Task: estimate the AM05 result for V₂NiSe₄ (No. 2) (remark: doubtful: the average over energy may be far from the value at the Fermi level itself, and can even change the other way).
Answer: DOS within ~0.4 eV of E_F 0.809 states/eV per atom

Task: estimate the DFT-PBEsol result for a Pd-on-Ru substitution in Heusler AlRu₂Nb (sublattice concentration 1/16).
Answer: DOS within ~0.4 eV of E_F 0.302 states/eV per atom

Q: What does MACE-MPA-0 (machine-learned potential) give for a Sn-on-Si substitution (site 3 of 8) in Si₈CGe₇ (No. 6) (sublattice concentration 1/16)?
A: The substitution energy E_sub is 0.56 eV.

Task: estimate the DFT-PBEsol result for a sheet of Ta2CrS6 (C2/m) (2 layers).
Answer: DOS within ~0.2 eV of E_F 0.280 states/eV per atom, near-E_F spin polarization -48.03 % and maximum local spin moment 2.848 Bohr magnetons

Task: estimate the PBEsol+DMFT result for the (010) facet of CoFe₃Mn (No. 8) (3.9 Å thick).
Answer: largest persistent d-electron local moment in the paramagnet 3.375 Bohr magnetons and largest instantaneous d-shell magnetic moment 3.569 Bohr magnetons

Task: estimate the mBEEF result for P substituting for S (site 3 of 4) in Ta2WMoS8 (Imm2) (1 in 16) (remark: doubtful: it includes the strain energy of another functional's geometry).
Answer: substitution energy E_sub 2.15 eV

Q: What does WC give for the (110) facet of Ag₅Au₄ (No. 139) (12.2 Å thick)?
A: The theoretical band gap is 0.00 eV.

Q: What does DFT-PBEsol give for a Ti-on-Hf substitution in CuHfGe₂ (No. 129) (sublattice concentration 1/8)?
A: The DOS within ~0.4 eV of E_F is 0.378 states/eV per atom.

Task: estimate the r²SCAN+SOC result for the (101) facet of Pb₂SSe (No. 129) (12.3 Å thick) (remark: doubtful: this method may have relaxed the cell to another structure than the given one).
Answer: theoretical band gap 0.92 eV
When bulk PbS0.5Se0.5 (alloy, Fm-3m) is measured, the band gap is 0.33 eV (300 K).

Q: What does DFT-PBEsol give for a Sc-on-Zr substitution in Zn₃Zr (No. 194) (sublattice concentration 1/6)?
A: The substitution energy E_sub is -0.09 eV.

Task: estimate the DFT-r2SCAN result for a Cl-on-S substitution in Zn₃CdS₂Te₂ (No. 115) (sublattice concentration 1/8).
Answer: substitution energy E_sub 1.34 eV

Q: What does PBEsol+U give for Os₂GdSi₂ (No. 139)?
A: The DOS within ~0.4 eV of E_F is 0.563 states/eV per atom, the near-E_F spin polarization is -3.18 % and the maximum local spin moment is 6.907 Bohr magnetons.

Q: What does AM05 give for a neutral Zn vacancy defect (site 3 of 4) in Zn₄Cd₃O₇ (No. 160) (calculated in a cell of 42 atoms) (remark: doubtful: the moment doesn't fit the electron count, so bands are partly filled on this k-mesh)?
A: The net spin magnetic moment per cell is 1.84 Bohr magnetons and the maximum local spin moment is 0.333 Bohr magnetons.

Task: estimate the DFT-PBEsol result for a neutral Rh vacancy defect (next to 12 Rh) in CuRh₃ (No. 187) (calculated in a cell of 36 atoms) (remark: doubtful: the average over energy may be far from the value at the Fermi level itself, and can even change the other way).
Answer: DOS within ~0.4 eV of E_F 1.418 states/eV per atom

Task: estimate the HISS result for the (010) facet of Zn₂CdTe₃ (No. 44) (19.7 Å thick).
Answer: ionisation energy 5.97 eV

Q: What does DFT-PBEsol give for VO2 (I4/m)?
A: The DOS within ~0.4 eV of E_F is 0.468 states/eV per atom, the near-E_F spin polarization is 88.05 % and the maximum local spin moment is 0.837 Bohr magnetons.

Q: What does DFT-r2SCAN give for a (10-10) film of Ti3In3Al2 (about 13 Å thick (on the ordered crystal's own axes))?
A: The DOS within ~0.2 eV of E_F is 0.639 states/eV per atom.

Q: What does HSEsol give for a neutral Te vacancy defect in TiHfSe₂Te₂ (No. 164) (calculated in a cell of 54 atoms)?
A: The DOS within ~0.4 eV of E_F is 0.380 states/eV per atom.

Q: What does DFT-HSE06 give for a neutral Rb vacancy in RbAgBr3 (I4/m) (30-atom cell, from the pure elements) (remark: doubtful: it includes the strain energy of another functional's geometry)?
A: The E_form is 4.62 eV.

Task: estimate the PET-OMAD-S (machine-learned potential) result for the neutral P self-interstitial in PdBaP (No. 198) (24-atom simulation cell, with respect to the elemental phases).
Answer: E_form 1.21 eV

Q: What does DFT-HSE06 give for Zn₂Cu₂Sr₃As₄ (No. 164)?
A: The DOS within ~0.4 eV of E_F is 0.010 states/eV per atom.

Q: What does r²SCAN+D3(BJ) give for the (001) facet of AlAg₃ (No. 15) (11.7 Å thick)?
A: The DOS within ~0.2 eV of E_F is 0.286 states/eV per atom.

Task: estimate the SevenNet-l3i5 (machine-learned potential) result for the (11-20) facet of InAg₂Au₃ (No. 187) (7.4 Å thick).
Answer: specific surface energy 0.60 J/m²

Q: What does DFT-PBEsol give for IrLaSb (No. 189)?
A: The c33 is 168.8 GPa, the c44 is 52.03 GPa, the Poisson's ratio (Voigt–Reuss–Hill average) is 0.337, the aggregate compressional wave velocity V_P is 3.970 km/s, the polycrystalline transverse sound velocity is 1.970 km/s and the Debye temperature from elastic constants is 233.3 K.

Task: estimate the DFT-r2SCAN result for a Zn-on-Sn substitution (site 2 of 2) in Sn₄AgSb₅ (No. 139) (sublattice concentration 1/20).
Answer: average distance from the dopant site to its 6 nearest neighbors 2.899 Å

Q: What does DFT-r2SCAN give for the (101) surface of Ti2RuNi2Al5 (P4/mmm) (11.4 Å film)?
A: The work function Φ is 3.91 eV.

Task: estimate the HSE12+SOC result for the (11-20) facet of InSc₄GeC₂ (No. 187) (4.9 Å thick) (remark: doubtful).
Answer: work function Φ 3.09 eV

Q: What does DFT-PBEsol give for the (010) facet of Pb₂Cs₂STe₂ (No. 12) (13.1 Å thick)?
A: The EA is 2.34 eV.

Task: estimate the DFT-r2SCAN result for the (10-10) surface of Ni2Zn2Ge (P-3m1) (6.8 Å film).
Answer: mean nearest-neighbour (NN) spacing 2.351 Å, height difference between the highest and lowest nuclei in the film 5.473 Å and shortest interatomic distance d_min 2.241 Å

Task: estimate the DFT-r2SCAN result for Cu₃Na₂FrP₂ (No. 166).
Answer: a 5.211 Å and c 24.17 Å

Q: What does DFT-PBEsol give for an As-on-Ge substitution in Ga₃PtMg₃Ge₂ (No. 189) (doped with 8.33% arsenic) (remark: doubtful)?
A: The DOS within ~0.4 eV of E_F is 0.228 states/eV per atom.

Task: estimate the DFT-r2SCAN result for a Hg-on-Ga substitution (site 3 of 3) in Ga₆Cu₆Y (No. 12) (sublattice concentration 1/12).
Answer: a 9.943 Å, unit-cell edge length b 8.698 Å, c 5.094 Å, average distance from the dopant site to its 6 nearest neighbors 2.647 Å and change in cell volume per atom 1.877 %